First-principles data

Crystal, Space group, System, Method, Average volume per atom [Å³/atom], lab value
Y2B2O4SeS, Cm, -, r²SCAN, 19, -
rhombohedral RaCaSe2, No. 166, -, rSCAN, 33, -
Na3LiSe2, P-4m2, -, BLYP, 25, -
trigonal NaGaAsH, No. 156, -, PET-OMAD-S (machine-learned potential), 18, -
rhombohedral Na2PbCdCl6, No. 146, +1.5% uniaxial deformation along [1-100], PBEsol, 26, -
tetragonal La3O4At, No. 123, -, r²SCAN+D3(BJ)-ATM, 21, -
tetragonal Sb4AlN5, No. 119, -, r²SCAN, 17, -
tetragonal La3AuCu2, No. 123, -, HSE12, 26, -
ZnSiO3, Pm-3m, -, PBEsol, 9, ZnSiO3 (C2/c): volume = 11.05 Å³/atom (diffraction)
trigonal SrPtSO6, No. 149, -, r²SCAN+D3(BJ)-ATM, 12, -
monoclinic ordered W0.5Mo0.5Se2, No. 8, at 4 GPa, optPBE-vdW, 20, -
MgZn2HgTe4, Pm, -, PBEsol, 31, -
PbZn3Se3Te, Pmm2, -, HSE06, 28, -
Mg2PbS3, P-3m1, +1% biaxial strain in the (0001) plane, PBEsol, 20, -
Nb3Au, Pm-3n, +1% biaxial strain in the (110) plane, HSE06, 18, unstrained Nb3Au (Pm-3n): volume = 17.66 Å³/atom (diffraction)
orthorhombic NaCd2GaSe4, No. 31, -, r²SCAN, 28, -